Calculations on CrTi2NbN4 (space group C2/m) with PBEsol yield a net magnetic moment μ of 0.10 μB/atom.
With PET-OMat-S+D3(BJ) (machine-learned potential), we obtain for AgCdPS4 (space group I-4) an elastic constant C44 of 13.69 GPa, an isotropic Poisson ratio (VRH) of 0.371, a polycrystalline longitudinal sound velocity of 3.369 km/s, a transverse sound velocity vt of the polycrystalline aggregate of 1.526 km/s and a Debye temperature ΘD from the average sound velocity of 178.6 K.
With LDA, we obtain for SrBi4O6Br2 (space group I4/mmm, no. 139) a N(E) within ~0.4 eV of EF of 0.179 states/eV per atom.
With optB88-vdW, we obtain for Ag2MgI4 (space group Cmmm) a computed band gap of 0.45 eV.
With PBEsol, we obtain for α-NaHg (at p = 2 GPa) a unit cell dimension a of 6.481 Å, a unit cell dimension b of 10.89 Å, a c lattice constant of 5.086 Å, a crystallographic density Dx of 8.276 g/cc, an average nearest-neighbor distance of 3.107 Å and a minimum distance from Na to its nearest neighbors of 3.107 Å. When NaHg (Cmcm) is measured, a = 7.19, b = 10.79, c = 5.21 Å (diffraction, on the paper's own axes).
Calculations on MgZn3S3Te (space group R3m) with PBEsol yield an E_form of -0.73 eV per atom.
With BLYP, we obtain for Ge2SnSiO8 (space group Pmmm, no. 47) (under uniaxial strain of +2% in the [001] direction) a computed min. direct gap of 1.253 eV.
With r2SCAN, we obtain for CoAlSn (space group I4mm) an E_form of 0.16 eV per atom.
Calculations on HfGeO4 (space group Cmmm) with r2SCAN yield a cell volume per atom of 10.9 Å3/atom. When HfGeO4 (I41/a) is measured, the volume is 10.34 Å³/atom (diffraction).
With r2SCAN, we obtain for BaSrPt (space group P4/nmm, no. 129) a N(E) within ~0.2 eV of EF of 0.583 states/eV per atom, an elastic constant C11 of 39.63 GPa, an elastic constant C12 of 16.37 GPa, an elastic constant C13 of 29.21 GPa, an elastic constant C33 of 51.32 GPa and an elastic constant C44 of -13.60 GPa.
With LDA, we obtain for CaLa2CoO6 (space group R-3, no. 148) a net magnetic moment μ of 0.10 μB/atom.
Calculations on Mg6Co2Ag (space group P-3m1, no. 164) with PBEsol yield a cell volume per atom of 16.7 Å3/atom.
Calculations on MnRh2In (space group P4/mmm) (+2% biaxial strain in the (001) plane) with PBEsol yield a N(E) within ~0.2 eV of EF of 0.726 states/eV per atom, a ⟨vF⟩ of 2.261 10⁵ m/s, a spin polarisation near the Fermi level of 70.08 %, a maximum site-projected spin moment of 3.611 Bohr magnetons, a strain energy of 8.579 meV atom⁻¹ and a mean in-plane stress (negative in compression) of 4.338 GPa.
With PBEsol+SOC, we obtain for NpP (space group P6_3/mmc, no. 194) a net magnetic moment μ of 1.62 μB/atom.
Calculations on K2TiBr4I2 (space group C2/m) (at 6 GPa) with r2SCAN (remark: doubtful) yield a conduction-band effective mass of 1.20 m_e.
Calculations on ZrSn2S4Se2 (space group C2/m, no. 12) ((001)-plane biaxial strain: +3%) with HSE06+D3 yield a computed band gap of 1.01 eV.
With r2SCAN, we obtain for YInCO (space group P6_3mc, no. 186) a crystallographic density Dx of 6.126 g/cc, an average nearest-neighbor distance of 2.227 Å, a unit cell dimension a of 3.605 Å, a c lattice constant of 11.16 Å and a d_avg (In site to first-shell neighbours) of 2.165 Å.
Calculations on Tl2NbO3F (space group I4mm, no. 107) with LDA yield a computed min. direct gap of 2.603 eV.
With r2SCAN, we obtain for Nb5Ru (space group P4/mmm, no. 123) ((001)-plane biaxial strain: -1%) an out-of-plane strain normal to (001) of 0.900 %.
Calculations on RhCo4Ni (space group P3m1, no. 156) with MACE-MPA-0 (machine-learned potential) yield a Voigt–Reuss–Hill shear modulus of 97.32 GPa, a VRH Young's modulus of 251.7 GPa, an elastic constant C11 of 356.3 GPa, an elastic constant C12 of 149.5 GPa, an elastic constant C13 of 111.7 GPa and an elastic constant C33 of 367.7 GPa.
With MACE-MPA-0 (machine-learned potential), we obtain for Y2Si2O7 (space group P2_1/m, no. 11) ((010)-plane biaxial strain: -0.5%) a strain energy of 0.356 meV atom⁻¹ and a mean in-plane stress (negative in compression) of -0.852 GPa.
Calculations on LaWO4 (space group Cmmm) with r2SCAN yield a Debye temperature ΘD from the average sound velocity of 365.6 K.
Calculations on TaNiB (space group Cmcm, no. 63) (at p = 4 GPa) with HSE06 yield a cell volume per atom of 10.8 Å3/atom.
Calculations on NbV3O10 (space group P1) (at 3 GPa) with r2SCAN yield a longest V–neighbour distance in the first coordination sphere of 2.056 Å and a relative volume change of -3.377 %.
With rVV10, we obtain for C25H23NS (space group C2) a hole eff. mass (directional harmonic avg.) of 4.514 m_e.
Calculations on CoGaO3 (space group P6_3/mmc, no. 194) with MACE-MPA-0 (machine-learned potential) yield a Voigt–Reuss–Hill shear modulus of 33.90 GPa, a VRH Young's modulus of 94.60 GPa, an elastic constant C11 of 199.6 GPa, an elastic constant C12 of 176.4 GPa, an elastic constant C13 of 92.54 GPa and an elastic constant C33 of 238.4 GPa.
Calculations on Ag2SiS3 (space group P2_1/c, no. 14) ((001)-plane biaxial strain: +3%) with PBEsol yield a hole eff. mass (directional harmonic avg.) of 2.859 m_e, a strain energy of 6.519 meV atom⁻¹ and a mean in-plane stress (negative in compression) of 1.726 GPa.
Calculations on Sr3MnO (space group Pm-3m, no. 221) with vdW-DF2 yield an E_form of -1.00 eV per atom.
With SevenNet-l3i5 (machine-learned potential), we obtain for Sc2NiAlO6 (space group R3, no. 146) an elastic constant C44 of 50.49 GPa, an isotropic Poisson ratio (VRH) of 0.339, a polycrystalline longitudinal sound velocity of 7.054 km/s, a transverse sound velocity vt of the polycrystalline aggregate of 3.478 km/s and a Debye temperature ΘD from the average sound velocity of 530.7 K.
Calculations on Pd4AuCuSn2 (space group Pmmm, no. 47) ((001)-plane biaxial strain: -1.5%) with SOGGA11 yield a cell volume per atom of 16.5 Å3/atom.
Calculations on Ni6Zn2N (space group P4/mmm) with optB86b-vdW (remark: doubtful: it includes the strain energy of another functional's geometry) yield an E_form of -0.18 eV per atom.
With r2SCAN, we obtain for CoNi (space group Pmma, no. 51) (at p = 10 GPa) a net magnetic moment μ of 1.31 μB/atom. As measured, CoNi (Fm-3m) at ambient pressure has a saturation moment per atom of 1.2 μB (extrapolated to 0 K and infinite field, magnetic induction).